Calculated properties

- Sc₅P₄Se (space group Immm, no. 71): DFT-LDA calculated band-gap energy 0.00 eV
- CuCr2S4 (space group I41/amd), -2% biaxial strain in the (001) plane: optB88-vdW calculated band-gap energy 0.00 eV [experiment: unstrained CuCr2S4 (spinel, Fd-3m): band gap 0 eV (metallic, no gap)]
- GeS₂ (space group I-42d, no. 122), -1% biaxial strain in the (100) plane: HSE06 hybrid DFT calculated band-gap energy 3.75 eV [experiment: unstrained GeS2 (amorphous, glass): optical gap 3.2 eV (approximate)]
- In₇GaSe₄S₄ (space group P3m1, no. 156), at 0.5 GPa: evGW0@PBEsol calculated band-gap energy 1.33 eV
- C₈H₆S₂ (space group P2₁/c, no. 14): evGW@r²SCAN calculated band-gap energy 4.92 eV
- Ti₃Nb₂C₄ (space group C2/m, no. 12), -3.6% biaxial strain in the (010) plane, other dimensions held: WC calculated band-gap energy 0.00 eV
- Sn₃S₃Se₂Te (space group P3m1, no. 156): HSE03 calculated band-gap energy 0.00 eV
- Sc₂CI₂ (space group P-3m1, no. 164), -1% biaxial strain in the (0001) plane: DFT-LDA calculated band-gap energy 0.00 eV
- LiLu₂NbO₆ (space group P2₁/c, no. 14): HISS+SOC calculated band-gap energy 6.03 eV
- MgIn₇ (space group Fm-3m, no. 225): HSE06 hybrid DFT calculated band-gap energy 0.00 eV
- Ca₂Sc₂O₅ (space group C2/m, no. 12): HSE06 hybrid DFT calculated band-gap energy 5.08 eV
- Al₃In₂N₅ (space group Immm, no. 71), on the lattice of Sc3In2N5: HSE03 calculated band-gap energy 1.53 eV
- HfZr₂S₅Te (space group P1, no. 1), -1% biaxial strain in the (001) plane: HSE06+D3 calculated band-gap energy 1.23 eV
- GaIn3AlN5 (space group R3m): HSE06 hybrid DFT calculated band-gap energy 1.16 eV
- TiO2 (space group P63/mmc): DD-PBE0 calculated band-gap energy 6.37 eV [experiment: TiO2 (anatase, I41/amd): band gap 3.2 eV]
- La₂OSeF₂ (space group R-3m, no. 166): HSE06 hybrid DFT calculated band-gap energy 3.79 eV
- GdOCl (space group P4/nmm, no. 129), +3% uniaxial strain along [001], other dimensions held: optB86b-vdW+U+SOC calculated band-gap energy 4.59 eV
- HfMoWN₃ (space group Imm2, no. 44), at 7.5 GPa: r²SCAN+SOC calculated band-gap energy 0.00 eV
- Hf₂FeCu (space group P4/mmm, no. 123): r2SCAN meta-GGA calculated band-gap energy 0.00 eV
- WPbO₄ (space group P2₁3, no. 198), on the lattice of WSnO4: AM05 calculated band-gap energy 4.42 eV [experiment: unstrained WPbO4 (I41/a): optical gap 4.3 eV (exciton peak from polarized reflectivity)]
- Sr₆Ca₆SnSi₅ (space group P-6, no. 174), +0.75% biaxial strain in the (0001) plane: HSE06 hybrid DFT calculated band-gap energy 0.35 eV
- NpS2 (space group P4/nmm): HSE06 hybrid DFT calculated band-gap energy 0.00 eV
- In2Ge2O7 (space group Fd-3m), -1.5% biaxial strain in the (111) plane: HSE06 hybrid DFT calculated band-gap energy 3.33 eV [experiment: unstrained In2Ge2O7 (C2/m): band gap 4.43 eV]
- K₂NaTa₃O₉ (space group P-3m1, no. 164), -2.4% biaxial strain in the (0001) plane: HSE06 hybrid DFT calculated band-gap energy 3.57 eV
- RuCo₄Ni (space group Amm2, no. 38): r2SCAN meta-GGA calculated band-gap energy 0.00 eV
- RbIBr2 (space group R-3m), +2.4% uniaxial strain along [0001]: r²SCANh+SOC calculated band-gap energy 2.66 eV
- C₈H₇NO₂ (space group P2₁, no. 4), at 0.5 GPa: rVV10 calculated band-gap energy 2.48 eV
- C₂H₄P₄ (space group Cc, no. 9), at 3 GPa: HSEsol calculated band-gap energy 1.60 eV
- rhombohedral DyOF: DFT (PBEsol) calculated band-gap energy 0.00 eV
- CsLaIn₂Cl₆ (space group R3, no. 146): B3PW91 calculated band-gap energy 4.92 eV
- Ca2Cd3Cu2 (space group C2/m), +1.6% biaxial strain in the (001) plane: DFT (PBEsol) calculated band-gap energy 0.00 eV
- PbSn4Se5 (space group C2/m), +1.2% biaxial strain in the (001) plane: rSCAN calculated band-gap energy 0.00 eV